Computed values

formula; space group; theory; result; lab value
LuPdBe; No. 194; r2SCAN meta-GGA; volume 17.1 Å³ per atom; -
NiGaGe; F-43m; r2SCAN meta-GGA; formation energy -0.27 eV per atom; -
Mn6RhAl3; No. 166; r2SCAN meta-GGA; "density 6.01 g/cm³; cohesive energy 3.89 eV/atom; states at Fermi level 0.63 per eV per atom"; -
hcp Ga; P63/mmc; r2SCAN meta-GGA; net magnetic moment 0.00 μB per atom; -
PbBrF; No. 129; HSEsol; net magnetic moment 0.00 μB per atom; -
CaSnN2; No. 166; evGW0 from r2SCAN; least direct gap by evGW0 2.91 eV; band gap = 2.3 eV (UV-vis diffuse reflectance)
Zr5Ru6As6; No. 229; GGA-PBE; computed band gap 0.00 eV; -
Sr2NiH4; No. 198; r2SCAN meta-GGA; net magnetic moment 0.00 μB per atom; -
CsCrI3; No. 60; r2SCAN+rVV10; computed least direct gap 0.72 eV; -
wurtzite LaN; No. 186; r2SCAN meta-GGA; "density 5.73 g/cm³; energy above competing phases 12 meV/atom"; LaN (phase not stated): density = 6.85 g/cm³ (theoretical density, cubic)
CsAgCl2; No. 140; r2SCAN meta-GGA; "density 3.81 g/cm³; energy above competing phases 26 meV/atom"; -
BaSn2S5; P1; r2SCAN+rVV10; computed least direct gap 1.87 eV; -